DFT results

At the PBEsol level, Sr₅N₂Se₂ (space group C2/m, monoclinic) (+1.5% biaxial strain in the (001) plane) shows an atomic volume of 26.2 Å³/atom.

At the PBEsol level, RhAg₇ (space group Fm3̄m, cubic) shows an atomic volume of 16.2 Å³/atom.

According to PBEsol, cubic perovskite potassium tantalate (+1% biaxial strain in the (110) plane) has an atomic volume of 12.9 Å³/atom. In experiments on unstrained KTaO3 (Pm-3m), the volume is 12.69 Å³/atom (298 K, diffraction).

According to PBEsol, Pd₃IrGe₄ (space group C2/m, monoclinic) has an atomic volume of 16.1 Å³/atom.

At the GFN1-xTB (tight binding) level, Zr3TiSe8 (space group Imm2) shows an atomic volume of 24.3 Å³/atom.

At the PBEsol level, Cs₂InBiBr₆ (space group Fm3̄m, cubic) (+1% biaxial strain in the (001) plane) shows an atomic volume of 40.3 Å³/atom.

According to HSE06, NaLiTa₂O₆ (space group R3, rhombohedral) (R3 order with 50% unlike pairs) has an atomic volume of 12.4 Å³/atom.

At the rev-vdW-DF2 level, Sb₄S₃Se₂Te (space group P3m1, trigonal) (-0.75% uniaxial strain along [1-100]) shows an atomic volume of 27.2 Å³/atom.

According to PBEsol, PbZn₂O₃ (space group Immm, orthorhombic) has an atomic volume of 12.5 Å³/atom.

At the PBEsol level, Zr₄AsSe₅ (space group C2/m, monoclinic) (+2.4% biaxial strain in the (001) plane) shows an atomic volume of 23.5 Å³/atom.

At the SevenNet-0 (machine-learned potential) level, calcium hydride (CaH₂) (space group Fm3̄m, cubic) (started as Pa-3) shows an atomic volume of 13.2 Å³/atom. In the lab, CaH2 (Pnma) shows a volume of 12.25 Å³/atom (150 K, diffraction).

At the PET-OMat-S (machine-learned potential) level, YLi₂Sn₂ (space group P4/nmm, tetragonal) shows an atomic volume of 22.3 Å³/atom.

At the r²SCAN level, BaAl₂ZrO₆ (space group R32, rhombohedral) (at 3 GPa) shows an atomic volume of 10.7 Å³/atom.

At the PBEsol level, Pt₂NiAg₃ (space group C2/m, monoclinic) shows an atomic volume of 14.9 Å³/atom.

At the rVV10 level, InB₅N₄P₂ (space group P6̄m2, hexagonal) shows an atomic volume of 14.4 Å³/atom.

At the r²SCAN+D4 level, C₁₄H₁₆Cl₂N₂O₆ (space group P1̄, triclinic) (+1.2% biaxial strain in the (100) plane) shows an atomic volume of 9.6 Å³/atom. Measurements on unstrained C14H16Cl2N2O6 (P-1) find a volume of 9.91 Å³/atom (180 K, diffraction).